Relaxed structures from a DFT study of Rh on Ti's site in BaTiO3 (P4mm)

They can include metastable forms and reference structures, such as a clean host or a free molecule. Learned potentials proposed many of the starting structures, and made any amorphous part.

A periodic cell (Ba12O36RhTi11, charge +3, net moment 4 μB), relaxed in HSE06 with forces of up to 0.15 eV/Å left:
60
Lattice="-3.972 -7.944 -4.1134 3.972 -7.944 4.1134 -7.944 3.972 4.1134" pbc="T T T"
Ti -6.102 -5.967 -2.169
Rh -1.985 -5.953 -2.055
O -1.987 -11.91 -2.014
O -3.97 -9.931 -2.003
O -5.949 -7.93 -2.011
O -1.981 -7.86 -1.973
O -7.918 -5.951 -2.009
O -3.874 -5.939 -1.975
O -1.969 -4.039 -1.968
Ba -3.982 -7.956 -0.048
Ba -7.953 -3.964 0.017
Ba -3.975 -3.966 -0.028
O -6.003 -9.935 0.069
O -1.946 -9.936 0.108
O -5.95 -5.961 0.125
O -1.987 -5.969 0.097
O -1.972 -1.976 0.124
O -1.977 -13.887 0.157
O -9.921 -5.938 0.175
O -5.965 -1.979 0.162
Ti -6.107 -9.937 1.845
Ti -1.858 -9.939 1.904
Ti -5.971 -5.945 1.914
Ti -2.04 -5.948 1.929
Ti -5.841 -1.979 1.937
Ti -1.92 -1.973 1.919
Ti -9.916 -6.078 1.958
O -5.902 -11.859 2.114
O -2.02 -11.864 2.121
O -7.955 -9.936 2.09
O -3.984 -9.937 2.105
O 0.028 -9.933 2.107
O -5.909 -8.009 2.102
O -2.021 -7.987 2.1
O 1.993 -7.96 2.109
O -7.921 -5.985 2.112
O -3.951 -5.966 2.089
O 0.014 -5.983 2.1
O -5.96 -3.987 2.11
O -1.982 -3.991 2.08
O -8.031 -1.984 2.137
O -4 -1.982 2.085
O -5.966 0.021 2.12
Ba -7.94 -3.973 4.045
Ba -3.979 -3.99 4.025
Ba -3.99 0.018 4.049
Ba -7.929 -11.892 4.115
Ba -7.919 -7.972 4.085
Ba -3.977 -7.954 4.098
Ba -0.023 -7.926 4.074
Ba -0.023 -3.985 4.056
Ba -7.95 0.005 4.078
O -5.973 -1.99 4.248
O -5.953 -9.924 4.332
O -5.938 -5.975 4.293
O -1.999 -5.953 4.254
Ti -2.054 -5.973 6.045
Ti -6.023 -1.998 6.029
Ti -5.948 -5.85 6.068
O -3.941 -5.933 6.234

A periodic cell (Ba12O36RhTi11, charge +3), relaxed in DD-RSH-CAM with forces of up to 0.14 eV/Å left:
60
Lattice="-3.972 -7.944 -4.1134 3.972 -7.944 4.1134 -7.944 3.972 4.1134" pbc="T T T"
Ti -6.132 -5.967 -2.122
O -1.969 -11.901 -2.014
O -3.948 -9.913 -2.004
O -5.92 -7.922 -1.976
O -1.987 -7.831 -2.038
O -7.927 -5.95 -1.997
O -1.976 -4.076 -2.035
O -3.767 -5.948 -1.858
Ba -3.978 -7.951 0.004
Ba -7.933 -3.957 -0.038
Ba -3.972 -3.938 0
O -5.953 -9.933 0.103
O -1.982 -9.935 0.144
O -1.97 -5.951 0.131
O -5.96 -5.936 0.143
O -1.948 -1.969 0.135
O -1.931 -13.891 0.219
O -9.921 -5.949 0.176
O -6.001 -1.97 0.215
Ti -2.027 -9.955 1.929
Ti -5.987 -9.941 1.857
Ti -9.901 -6.083 1.944
Ti -2 -5.967 1.929
Ti -5.958 -5.948 1.933
Ti -1.881 -1.983 1.927
Rh -9.919 -1.979 2.008
Ti -5.775 -1.969 1.987
O -5.965 -11.911 2.112
O -1.958 -11.909 2.144
O -7.923 -9.921 2.106
O -3.966 -9.933 2.105
O 0.047 -9.934 2.126
O -5.954 -7.939 2.095
O -1.968 -7.929 2.105
O 2 -7.942 2.101
O -3.953 -5.95 2.096
O 0.056 -5.955 2.11
O -7.955 -5.944 2.121
O -5.966 -3.954 2.135
O -1.957 -3.948 2.098
O -3.971 -1.974 2.091
O -5.976 -0.004 2.149
O -8.124 -1.993 2.245
Ba -3.958 -7.928 4.043
Ba -3.952 -3.986 4.048
Ba -7.942 -7.934 4.078
Ba -0.019 -7.926 4.067
Ba -7.946 -3.992 4.092
Ba -0.02 -3.998 4.074
Ba -7.94 0.012 4.092
Ba -3.952 0.001 4.078
O -5.948 -1.982 4.245
O -5.95 -9.921 4.331
O -5.952 -5.957 4.293
O -2 -5.965 4.273
Ti -5.971 -1.986 6.022
Ti -2.087 -5.959 6.057
Ti -5.997 -5.823 6.068
O -3.967 -5.965 6.24
Ba -3.973 -3.955 8.186

A periodic cell (Ba12O36RhTi11, charge +3, net moment 4 μB), relaxed in DD-RSH-CAM with forces of up to 0.12 eV/Å left:
60
Lattice="-3.972 -7.944 -4.1134 3.972 -7.944 4.1134 -7.944 3.972 4.1134" pbc="T T T"
Ti -6.126 -5.974 -2.189
O -1.975 -11.902 -2.026
O -3.969 -9.926 -2.014
O -5.886 -7.849 -1.995
O -3.855 -5.951 -1.967
Rh -1.954 -6.015 -1.962
O -7.934 -5.942 -2.015
O -1.975 -4.053 -1.96
O -1.957 -7.992 -1.942
Ba -3.99 -7.98 0.022
Ba -0.009 -7.981 -0.003
Ba -7.929 -7.914 -0.029
Ba -7.92 -3.984 -0.039
O -1.985 -13.875 0.14
O -5.957 -9.918 0.087
O -1.992 -5.968 0.084
Ba -4 -3.94 0.054
O -1.954 -1.951 0.143
O -1.968 -9.963 0.176
O -9.92 -5.94 0.152
O -5.95 -5.949 0.188
O -5.989 -1.973 0.214
Ti -2.048 -10.011 1.949
Ti -6.037 -9.933 1.852
Ti -2.035 -6.012 1.941
Ti -9.904 -5.949 1.929
Ti -1.882 -2.02 1.934
Ti -5.991 -5.932 1.966
Ti -5.784 -1.954 1.999
O -5.962 -11.885 2.132
O -1.93 -11.926 2.149
O 0.097 -9.964 2.137
O -7.908 -9.916 2.085
O -3.908 -9.945 2.116
O -1.947 -7.891 2.111
O 2.005 -7.923 2.09
O -7.925 -5.972 2.117
O -3.905 -5.957 2.105
O 0.05 -5.932 2.08
O -5.936 -3.973 2.137
O -1.971 -3.924 2.077
O -3.977 -1.948 2.098
O -5.962 0.019 2.129
O -5.922 -7.986 2.152
O -8.041 -2.019 2.155
Ba -7.98 -7.914 4.033
Ba -3.939 -7.921 4.03
Ba -0.015 -7.933 4.057
Ba -3.965 -3.97 4.06
Ba -0.03 -3.979 4.058
Ba -7.919 0.039 4.133
O -5.978 -1.959 4.216
O -5.94 -5.951 4.269
O -2.001 -5.948 4.253
O -5.969 -9.961 4.382
Ti -2.073 -5.969 6.049
Ti -6.02 -1.914 6.021
Ti -5.998 -5.776 6.056
O -3.969 -5.989 6.234
Ba -4.002 -3.966 8.171

A periodic cell (Ba12O36RhTi11, charge +2, net moment 3 μB), relaxed in DD-RSH-CAM with forces of up to 0.12 eV/Å left:
60
Lattice="-3.972 -7.944 -4.1134 3.972 -7.944 4.1134 -7.944 3.972 4.1134" pbc="T T T"
Ti -6.114 -5.966 -2.167
O -1.973 -11.898 -2.012
O -3.957 -9.927 -2.005
O -5.94 -7.935 -1.997
O -1.976 -7.841 -1.977
O -7.919 -5.956 -2.019
O -3.826 -5.955 -1.983
O -1.97 -4.069 -1.979
Ba -3.992 -7.954 -0.023
Ba -7.965 -3.952 -0.034
Ba -3.982 -3.96 -0.033
O -5.968 -9.932 0.104
O -1.98 -9.934 0.13
O -1.977 -5.956 0.118
O -5.96 -5.949 0.131
O -1.96 -1.98 0.128
O -1.967 -13.899 0.165
O -9.921 -5.944 0.187
O -5.973 -1.981 0.161
Ti -2.044 -9.957 1.919
Ti -6.006 -9.944 1.869
Ti -5.991 -5.966 1.916
Ti -2.035 -5.98 1.933
Ti -5.831 -1.989 1.938
Ti -1.911 -1.992 1.916
Ti -9.914 -6.077 1.958
Rh -9.919 -1.984 2.05
O -5.954 -11.906 2.097
O -1.968 -11.914 2.118
O -7.925 -9.927 2.095
O -3.954 -9.93 2.082
O 0.046 -9.93 2.116
O 2.001 -7.953 2.103
O -5.951 -7.942 2.089
O -1.974 -7.929 2.094
O -7.934 -5.958 2.117
O -3.946 -5.956 2.085
O 0.049 -5.957 2.101
O -5.964 -3.958 2.113
O -1.974 -3.955 2.091
O -8.049 -1.989 2.13
O -3.993 -1.982 2.079
O -5.967 0.004 2.119
Ba -3.976 -3.985 4.041
Ba -7.927 -11.889 4.089
Ba -7.929 -7.962 4.094
Ba -3.992 -7.957 4.058
Ba -0.028 -7.935 4.056
Ba -7.952 -3.985 4.074
Ba -0.033 -3.993 4.065
Ba -7.943 -0.003 4.073
Ba -3.975 -0.004 4.059
O -2.007 -5.962 4.245
O -5.943 -9.926 4.314
O -5.949 -5.969 4.292
O -5.961 -1.986 4.255
Ti -2.093 -5.967 6.034
Ti -5.992 -1.996 6.034
Ti -6.013 -5.847 6.068
O -3.949 -5.957 6.234

A periodic cell (Ba12O36RhTi11, charge +1, net moment 2 μB), relaxed in DD-RSH-CAM with forces of up to 0.19 eV/Å left:
60
Lattice="-3.972 -7.944 -4.1134 3.972 -7.944 4.1134 -7.944 3.972 4.1134" pbc="T T T"
Ti -6.118 -5.962 -2.146
O -1.976 -11.908 -2.01
O -3.974 -9.938 -2.01
O -1.977 -7.985 -2.012
O -5.934 -7.926 -1.978
O -7.922 -5.961 -2.008
O -3.814 -5.958 -1.963
Rh -1.976 -5.959 -2.045
O -1.972 -3.93 -2.012
Ba -3.968 -7.959 -0.029
Ba -3.964 -3.961 -0.037
Ba -7.981 -3.935 -0.014
O -5.956 -9.933 0.125
O -9.927 -5.974 0.138
O -5.952 -5.95 0.131
O -1.982 -5.957 0.124
O -1.972 -13.899 0.182
O -1.983 -9.949 0.157
O -5.965 -1.979 0.163
O -1.974 -1.962 0.154
Ti -2.018 -9.955 1.933
Ti -5.985 -9.941 1.896
Ti -9.922 -5.992 1.919
Ti -5.985 -5.97 1.92
Ti -2.022 -5.98 1.944
Ti -5.831 -1.987 1.945
Ti -1.926 -1.989 1.927
O -5.948 -11.919 2.093
O -1.961 -11.93 2.134
O -7.921 -9.928 2.091
O -3.955 -9.939 2.099
O 0.022 -9.918 2.109
O -5.944 -7.941 2.088
O -1.983 -7.928 2.1
O 1.995 -7.941 2.101
O -7.926 -5.974 2.095
O -3.952 -5.952 2.089
O 0.022 -5.957 2.1
O -1.985 -3.958 2.1
O -5.969 -3.945 2.109
O -8.056 -1.986 2.138
O -3.992 -1.974 2.096
O -5.975 -0.006 2.114
Ba -0.009 -7.934 4.046
Ba -7.929 -11.875 4.085
Ba -7.932 -7.975 4.083
Ba -4.006 -7.971 4.076
Ba -7.959 -3.989 4.067
Ba -3.979 -3.982 4.057
Ba -0.012 -3.984 4.053
Ba -7.956 0.003 4.072
Ba -3.981 -0.005 4.081
O -1.994 -5.961 4.239
O -5.963 -1.985 4.245
O -5.951 -9.93 4.276
O -5.958 -5.941 4.25
Ti -2.08 -5.96 6.032
Ti -6.004 -5.933 6.036
Ti -5.987 -1.994 6.03
O -3.942 -5.941 6.213

A periodic cell (Ba12O36RhTi11, net moment 1 μB), relaxed in DD-RSH-CAM with forces of up to 0.16 eV/Å left:
60
Lattice="-3.972 -7.944 -4.1134 3.972 -7.944 4.1134 -7.944 3.972 4.1134" pbc="T T T"
Ti -6.006 -5.957 -2.187
Rh -1.992 -5.959 -2.052
O -1.984 -11.907 -2.006
O -3.958 -9.929 -2.007
O -5.95 -7.938 -1.998
O -1.982 -7.947 -2.025
O -7.927 -5.959 -2.015
O -3.966 -5.958 -2.022
O -1.979 -3.966 -2.028
Ba -3.978 -3.974 -0.058
Ba -3.988 -7.953 -0.045
Ba -7.982 -3.944 -0.029
O -2.004 -13.9 0.14
O -1.98 -9.93 0.145
O -9.929 -5.978 0.139
O -1.991 -5.954 0.111
O -5.96 -5.949 0.146
O -5.937 -1.983 0.127
O -1.979 -1.98 0.148
O -5.958 -9.928 0.18
Ti -2.014 -9.94 1.929
Ti -9.94 -5.99 1.927
Ti -5.976 -5.961 1.929
Ti -2.009 -5.972 1.931
Ti -5.946 -1.989 1.913
Ti -1.99 -1.989 1.924
Ti -5.981 -9.929 1.988
O -5.955 -11.935 2.099
O -1.976 -11.913 2.109
O -7.952 -9.928 2.1
O -3.944 -9.928 2.099
O 0.031 -9.927 2.099
O -5.955 -7.926 2.103
O -1.978 -7.928 2.095
O 1.992 -7.947 2.104
O -7.939 -5.955 2.105
O -3.955 -5.954 2.094
O 0 -5.955 2.092
O -5.953 -3.954 2.106
O -1.98 -3.964 2.1
O -7.929 -1.984 2.08
O -3.967 -1.982 2.099
O -5.954 -0.003 2.101
Ba -7.958 -3.973 4.05
Ba -7.954 0.002 4.05
Ba -7.919 -11.882 4.091
Ba -7.924 -7.974 4.091
Ba -4.008 -7.972 4.082
Ba -0.009 -7.939 4.058
Ba -3.965 -3.962 4.06
Ba -0.019 -3.965 4.069
Ba -3.967 -0.004 4.062
O -5.958 -9.931 4.169
O -1.987 -5.96 4.236
O -5.954 -5.934 4.246
O -5.963 -1.982 4.264
Ti -2.02 -5.958 6.033
Ti -5.98 -5.925 6.031
Ti -5.972 -1.984 6.044
O -3.957 -5.959 6.212

A periodic cell (Ba12O36RhTi11, charge -1), relaxed in DD-RSH-CAM with forces of up to 0.13 eV/Å left:
60
Lattice="-3.972 -7.944 -4.1134 3.972 -7.944 4.1134 -7.944 3.972 4.1134" pbc="T T T"
Ti -5.957 -5.954 -2.173
O -1.985 -11.931 -1.994
O -3.977 -9.952 -2.001
O -5.969 -7.957 -1.993
O -1.988 -8.031 -2.018
O -7.949 -5.954 -2
O -4.054 -5.96 -2.013
Rh -1.988 -5.96 -2.043
Ba -3.975 -3.974 -0.058
Ba -3.986 -7.955 -0.05
Ba -7.988 -3.941 -0.022
O -2.011 -13.9 0.146
O -1.979 -9.935 0.147
O -9.932 -5.986 0.14
O -5.965 -5.952 0.147
O -1.992 -5.958 0.115
O -5.931 -1.984 0.128
O -1.982 -1.979 0.149
O -5.953 -9.93 0.185
Ti -1.996 -9.939 1.937
Ti -9.943 -5.956 1.939
Ti -5.976 -5.961 1.937
Ti -2.006 -5.97 1.933
Ti -5.976 -1.994 1.925
Ti -2.001 -1.986 1.935
Ti -5.965 -9.931 2.008
O -5.949 -11.928 2.106
O -1.995 -11.9 2.117
O 1.989 -11.829 2.093
O -7.951 -9.929 2.104
O -3.948 -9.922 2.104
O 0.003 -9.909 2.102
O -5.948 -7.927 2.11
O -1.985 -7.929 2.1
O 1.991 -7.926 2.117
O -7.923 -5.974 2.112
O -3.955 -5.962 2.099
O -0.007 -5.959 2.092
O -5.938 -3.974 2.108
O -1.987 -3.981 2.103
O -7.857 -1.986 2.087
O -3.952 -1.993 2.113
O -5.939 0.007 2.105
Ba -7.914 -11.877 4.096
O -5.956 -9.931 4.147
Ba -7.915 -7.983 4.096
Ba -4.009 -7.979 4.092
Ba 0 -7.939 4.068
Ba -7.953 -3.974 4.054
Ba -3.961 -3.964 4.075
Ba -0.011 -3.967 4.075
Ba -7.952 0.003 4.053
Ba -3.967 -0.007 4.073
O -1.983 -5.961 4.24
O -5.952 -5.929 4.247
O -5.957 -1.984 4.259
Ti -5.963 -5.962 6.045
Ti -1.99 -5.963 6.043
Ti -5.965 -1.986 6.052
O -3.95 -5.942 6.218

A periodic cell (Ba12O36RhTi11, charge -2, net moment 1 μB), relaxed in DD-RSH-CAM with forces of up to 0.13 eV/Å left:
60
Lattice="-3.972 -7.944 -4.1134 3.972 -7.944 4.1134 -7.944 3.972 4.1134" pbc="T T T"
Ti -5.923 -5.981 -2.153
O -2 -11.939 -1.987
O -3.967 -9.955 -1.997
O -1.991 -8.065 -2.015
O -5.98 -7.911 -1.987
Rh -1.992 -5.962 -2.034
O -7.987 -5.944 -1.985
O -4.083 -5.948 -1.995
O -5.96 -9.914 0.02
Ba -3.97 -7.96 -0.034
Ba -7.981 -3.955 -0.012
Ba -3.944 -3.986 -0.016
Ba -0.033 -3.979 -0.024
O -9.938 -5.984 0.126
O -5.97 -5.921 0.145
O -5.948 -2 0.132
O -2.003 -13.892 0.152
O -1.954 -9.938 0.155
O -1.984 -1.983 0.182
O -2.003 -5.975 0.3
Ti -5.951 -5.984 1.946
Ti -9.931 -5.948 1.944
Ti -5.996 -2.022 1.943
Ti -5.927 -9.97 2.044
Ti -1.961 -9.961 1.957
O -3.965 -9.926 2.041
O -5.96 -7.898 2.047
Ti -1.971 -6.009 2.049
O -2.012 -11.884 2.135
O 1.979 -11.805 2.12
O -0.023 -9.912 2.13
O 1.969 -7.921 2.141
O -7.941 -5.981 2.117
O -5.949 -3.96 2.124
O -7.845 -1.987 2.098
O -3.973 -1.989 2.122
Ti -2.001 -2.028 2.053
O -5.953 0.017 2.119
O -2.005 -7.959 2.175
O -4.013 -5.965 2.17
O -0.028 -5.969 2.167
O -2 -3.962 2.163
O -5.972 -9.926 3.849
Ba -7.931 -11.906 4.105
Ba -7.909 -7.986 4.083
Ba -4.023 -7.993 4.107
Ba 0.03 -7.978 4.114
Ba -7.959 -3.977 4.067
Ba -3.975 -3.97 4.104
Ba 0.006 -3.968 4.097
Ba -3.96 -0.024 4.091
O -2.004 -5.994 4.26
O -5.979 -5.936 4.272
O -6.002 -1.99 4.264
Ti -5.945 -5.982 6.088
Ti -1.971 -5.998 6.068
Ti -5.942 -1.992 6.067
O -3.979 -5.935 6.242
O -1.991 -3.986 6.155
O -4.029 -1.99 6.16

A periodic cell (Ba12O36RhTi11, charge -3), relaxed in DD-RSH-CAM with forces of up to 0.16 eV/Å left:
60
Lattice="-3.972 -7.944 -4.1134 3.972 -7.944 4.1134 -7.944 3.972 4.1134" pbc="T T T"
Ti -5.904 -5.98 -2.141
O -2.001 -11.945 -1.993
O -3.96 -9.95 -2.004
O -1.974 -8.101 -2.029
O -5.977 -7.892 -2
Rh -1.963 -5.973 -2.028
O -8.007 -5.938 -1.985
O -4.102 -5.942 -1.991
Ba -3.929 -7.927 -0.051
Ba -3.94 -11.92 -0.019
Ba -3.912 -4.01 -0.007
Ba -0.064 -4.018 -0.017
Ba -7.997 -3.945 -0.01
O -1.985 -13.879 0.145
O -9.943 -5.983 0.094
O -5.963 -5.897 0.134
O -5.954 -2.016 0.12
O -1.939 -9.933 0.159
O -1.981 -1.98 0.164
O -2.085 -5.952 0.469
Ti -9.925 -5.954 1.934
Ti -5.94 -5.997 1.949
Ti -5.992 -2.04 1.948
Ti -5.9 -9.986 1.972
Ti -1.939 -9.967 1.976
O -3.951 -9.932 2.007
O -5.964 -7.881 1.99
O -2.011 -11.881 2.132
O 1.993 -11.777 2.119
O -0.02 -9.917 2.146
O 1.969 -7.899 2.146
O -7.949 -5.986 2.109
O -5.953 -3.959 2.125
O -7.808 -1.994 2.087
O -3.968 -1.982 2.11
Ti -1.988 -2.047 2.078
O -5.959 0.018 2.115
O -2.005 -7.986 2.221
O -4.058 -5.972 2.236
Ti -1.948 -6.044 2.162
O -0.024 -5.976 2.209
O -1.995 -3.935 2.206
O -6.036 -9.877 3.698
Ba -7.908 -11.891 4.11
Ba -7.886 -7.997 4.08
Ba -4.057 -8.021 4.125
Ba 0.049 -7.99 4.135
Ba -7.979 -3.951 4.061
Ba -3.997 -3.98 4.105
O -1.987 -1.931 4.059
Ba -3.965 -0.016 4.077
O -6.025 -1.991 4.249
O -2.028 -6 4.277
O -6.006 -5.932 4.278
Ti -5.939 -5.985 6.112
Ti -1.968 -6.011 6.094
O -1.991 -3.987 6.109
Ti -5.932 -1.998 6.064
O -4.049 -1.99 6.096
O -3.981 -5.925 6.252

A periodic cell (Ba12O36RhTi11, charge -3, net moment 2 μB), relaxed in DD-RSH-CAM with forces of up to 0.19 eV/Å left:
60
Lattice="-3.972 -7.944 -4.1134 3.972 -7.944 4.1134 -7.944 3.972 4.1134" pbc="T T T"
Ba -3.95 -7.932 -4.085
Ti -5.974 -5.991 -2.146
O -2.003 -11.98 -1.97
O -1.993 -8.208 -1.998
O -6.013 -7.905 -1.99
Rh -1.991 -5.965 -2.044
O -8.028 -5.916 -1.968
O -4.221 -5.921 -1.967
Ba -3.959 -7.96 -0.058
O -5.955 -9.908 -0.001
Ba -7.985 -3.961 0.016
Ba -3.925 -4.008 -0.046
O -2.035 -13.887 0.133
O -9.946 -6.02 0.097
O -5.918 -2.004 0.099
O -1.963 -9.961 0.171
O -5.999 -5.929 0.15
O -1.982 -1.953 0.176
O -2.016 -5.983 0.295
Ti -9.93 -6.004 1.939
Ti -5.942 -2.046 1.931
O -5.963 -11.9 2.048
Ti -1.954 -9.968 1.978
Ti -5.938 -6.003 1.957
Ti -1.959 -6.03 2.05
O -2.051 -11.859 2.146
O 1.981 -11.661 2.131
Ti -5.906 -9.978 2.059
O -3.981 -9.912 2.052
O -0.038 -9.874 2.112
O -5.959 -7.904 2.057
O -7.938 -6.022 2.121
O -5.918 -3.97 2.102
O -2.014 -3.961 2.147
Ti -1.991 -2.052 2.059
O -7.705 -1.975 2.114
O -3.94 -1.986 2.126
O -0.008 -2.049 2.109
O -5.927 0.041 2.094
O -2.023 -7.949 2.175
O 1.972 -7.878 2.157
O -4.025 -5.974 2.166
O -0.054 -5.97 2.154
O -5.968 -9.922 3.854
Ba -7.967 -3.964 4.031
Ba -7.9 -7.996 4.118
Ba -4.016 -7.995 4.13
Ba 0.028 -7.971 4.107
Ba -3.957 -3.974 4.104
Ba -0.004 -3.974 4.1
Ba -7.988 -0.031 4.061
Ba -3.951 -0.032 4.094
O -5.98 -5.895 4.238
O -2.011 -5.978 4.25
O -5.968 -1.991 4.268
Ti -1.973 -6.008 6.083
Ti -5.938 -5.925 6.08
Ti -5.921 -1.992 6.079
O -3.967 -5.89 6.238
O -4.024 -1.984 6.174

A periodic cell (Ba12O36RhTi11, charge +3, net moment 4 μB), relaxed in HSE06 with forces of up to 0.13 eV/Å left:
60
Lattice="-3.972 -7.944 -4.1134 3.972 -7.944 4.1134 -7.944 3.972 4.1134" pbc="T T T"
Ti -6.103 -5.998 -2.169
O -1.959 -11.898 -1.996
O -3.948 -9.912 -1.987
O -5.912 -7.878 -1.988
O -7.925 -5.954 -2.021
Rh -1.98 -6.025 -2.009
O -1.959 -4.024 -1.966
O -1.974 -7.877 -1.932
O -3.842 -5.917 -1.945
Ba -4.012 -7.961 0.011
Ba -7.95 -3.972 -0.033
Ba -3.996 -3.956 0.036
O -5.967 -9.921 0.101
O -1.97 -9.94 0.147
O -1.969 -5.953 0.064
O -1.943 -1.957 0.133
O -1.959 -13.885 0.151
O -9.918 -5.942 0.194
O -5.964 -5.94 0.161
O -5.963 -1.964 0.151
Ti -2.053 -10.027 1.948
Ti -6.029 -9.92 1.87
Ti -1.903 -2.028 1.928
Ti -5.826 -1.946 1.942
Ti -9.924 -6.078 1.974
Ti -2.049 -6.027 1.973
Ti -6.025 -5.935 1.954
O -5.957 -11.928 2.109
O -1.957 -11.9 2.136
O 0.1 -9.977 2.128
O -7.893 -9.924 2.118
O -3.931 -9.934 2.11
O -5.936 -7.956 2.124
O -1.945 -7.88 2.099
O 2.017 -7.937 2.108
O -7.936 -5.952 2.136
O -3.907 -5.941 2.089
O 0.069 -5.937 2.103
O -5.976 -3.952 2.122
O -1.961 -3.908 2.087
O -3.992 -1.96 2.085
O -5.963 0.008 2.118
O -8.04 -1.947 2.154
Ba -3.97 -7.946 4.043
Ba -3.974 -3.958 4.045
Ba -7.934 -7.947 4.083
Ba -0.008 -7.939 4.07
Ba -7.943 -3.983 4.108
Ba -0.034 -3.992 4.081
Ba -7.922 0.006 4.124
Ba -3.966 0.013 4.061
O -2.002 -5.954 4.213
O -5.929 -5.942 4.259
O -5.947 -1.968 4.259
O -5.945 -9.939 4.386
Ti -2.074 -5.951 6.024
Ti -5.979 -5.802 6.055
Ti -6.008 -1.975 6.05
O -3.959 -5.992 6.23
Ba -3.963 -3.961 8.205

A periodic cell (Ba12O36RhTi11, charge -3, net moment 2 μB), relaxed in HSE06 with forces of up to 0.12 eV/Å left:
60
Lattice="-3.972 -7.944 -4.1134 3.972 -7.944 4.1134 -7.944 3.972 4.1134" pbc="T T T"
Ti -5.961 -5.999 -2.143
O -2.008 -11.976 -1.97
O -1.998 -8.181 -1.998
O -6.004 -7.911 -1.991
Rh -1.989 -5.966 -2.045
O -8.017 -5.913 -1.965
O -4.197 -5.916 -1.964
O -5.954 -9.911 0.008
Ba -3.966 -7.96 -0.05
Ba -11.894 -3.961 0.02
Ba -7.985 -3.961 0.015
Ba -3.936 -4.003 -0.037
O -2.03 -13.889 0.126
O -1.969 -9.959 0.148
O -9.948 -6.013 0.093
O -5.999 -5.93 0.146
O -5.925 -2 0.091
O -1.983 -1.957 0.168
O -2.021 -5.981 0.275
Ti -9.929 -5.989 1.947
Ti -5.952 -2.05 1.936
Ti -1.95 -9.974 1.971
Ti -5.939 -6.004 1.966
Ti -1.96 -6.028 2.041
O -5.962 -11.901 2.052
O -2.045 -11.86 2.141
O 1.978 -11.684 2.132
Ti -5.904 -9.981 2.068
O -3.977 -9.909 2.051
O -0.036 -9.879 2.11
O -5.957 -7.906 2.061
O -7.939 -6.013 2.124
O -0.051 -5.97 2.15
O -5.928 -3.97 2.107
O -2.016 -3.966 2.143
O -7.728 -1.969 2.116
O -3.945 -1.984 2.126
Ti -1.995 -2.049 2.056
O -0.012 -2.042 2.112
O -5.93 0.038 2.1
O -2.026 -7.949 2.169
O 1.966 -7.885 2.155
O -4.02 -5.974 2.163
O -5.969 -9.919 3.878
Ba -7.964 -3.967 4.042
Ba -7.902 -7.992 4.113
Ba -4.013 -7.995 4.128
Ba 0.026 -7.973 4.107
Ba -3.958 -3.97 4.105
Ba -0.005 -3.978 4.101
Ba -7.982 -0.028 4.068
Ba -3.951 -0.034 4.099
O -2.01 -5.977 4.25
O -5.976 -5.902 4.232
O -5.97 -1.99 4.255
Ti -1.966 -6.015 6.088
Ti -5.931 -5.937 6.086
Ti -5.919 -1.99 6.081
O -3.966 -5.894 6.24
O -4.019 -1.984 6.179

A periodic cell (Ba12O36RhTi11, charge +3, net moment 4 μB), relaxed in DD-RSH-CAM with forces of up to 0.19 eV/Å left:
60
Lattice="-3.972 -7.944 -4.1134 3.972 -7.944 4.1134 -7.944 3.972 4.1134" pbc="T T T"
Ti -6.113 -5.96 -2.165
O -1.985 -11.911 -2.017
O -3.975 -9.928 -1.996
O -5.946 -7.924 -2.009
O -1.98 -7.838 -1.97
O -7.928 -5.949 -2.012
O -3.842 -5.939 -1.974
O -1.97 -4.056 -1.965
Ba -3.983 -7.943 -0.048
Ba -7.968 -3.962 0.016
Ba -3.974 -3.958 -0.023
O -6.001 -9.937 0.062
O -1.942 -9.94 0.107
O -5.957 -5.957 0.13
O -1.986 -5.969 0.122
O -1.966 -1.974 0.137
O -1.974 -13.885 0.175
O -9.923 -5.938 0.192
O -5.973 -1.98 0.178
Ti -6.128 -9.938 1.83
Ti -1.828 -9.939 1.9
Ti -5.979 -5.95 1.909
Ti -2.051 -5.948 1.926
Ti -5.828 -1.98 1.943
Ti -1.92 -1.97 1.926
Ti -9.911 -6.092 1.965
O -5.914 -11.858 2.097
O -2.016 -11.87 2.121
O -7.955 -9.932 2.082
O -3.984 -9.937 2.097
O 0.033 -9.938 2.107
O -5.912 -8.009 2.089
O -2.021 -8 2.101
O 1.998 -7.957 2.104
O -7.925 -5.983 2.105
O -3.949 -5.974 2.088
O 0.032 -5.98 2.102
O -5.967 -3.992 2.105
O -1.982 -3.997 2.081
Rh -9.927 -1.979 2.054
O -8.052 -1.983 2.134
O -4.003 -1.981 2.083
O -5.968 0.022 2.114
Ba -3.985 -3.989 4.016
Ba -0.025 -3.995 4.046
Ba -3.991 0.008 4.043
Ba -7.922 -11.889 4.112
Ba -7.908 -7.974 4.084
Ba -3.985 -7.946 4.106
Ba -0.016 -7.932 4.067
Ba -7.938 -3.972 4.05
Ba -7.95 0.005 4.077
O -5.979 -1.99 4.245
O -5.946 -9.921 4.333
O -5.938 -5.975 4.304
O -2.001 -5.957 4.258
Ti -2.053 -5.97 6.037
Ti -6.034 -1.998 6.021
Ti -5.927 -5.838 6.07
O -3.95 -5.935 6.235
